According to PBE0+SOC, Ga2Al5P4Sb3 [R3m] (+4.5% biaxial strain in the (11-20) plane) has a strain-induced change in total energy of 44.85 meV atom⁻¹ and an avg. in-plane stress (+ = tension) of 6.356 GPa.

According to AM05, the La-Co-In compound LaCoIn5 [P4/mmm] has a ΔH_f of -0.32 eV per atom.

At the HSE06+D3(BJ) level, S2Se4SnZr2 [P3m1] shows a calculated minimum direct band gap of 1.735 eV and an orientationally averaged effective hole mass (harmonic average) of 0.282 m₀.

According to hybrid DFT (HSE06), ordered InP0.2As0.8 [I-4m2] (+2.4% isotropic strain within the (001) plane) has a calculated minimum direct band gap of 0.235 eV.

At the DFT-PBEsol level, calcium magnesium germanide (CaMgGe) [F-43m] (constrained to the CaMgSi lattice) shows a calculated minimum direct band gap of 1.121 eV.

According to DFT (r2SCAN), GeLi2PbS3Se [Cm] has a mean atomic volume of 21.8 Å³/atom.

At the hybrid DFT (HSE06) level, cubic trilithium antimonide shows a mean atomic volume of 17.3 Å³/atom. Measurements on Li3Sb (Fm-3m) find a volume of 17.75 Å³/atom (diffraction).

According to DD-r²SCANH, ordered Mo0.5W0.5O3 [P4/n] has a calculated E_gap of 1.99 eV.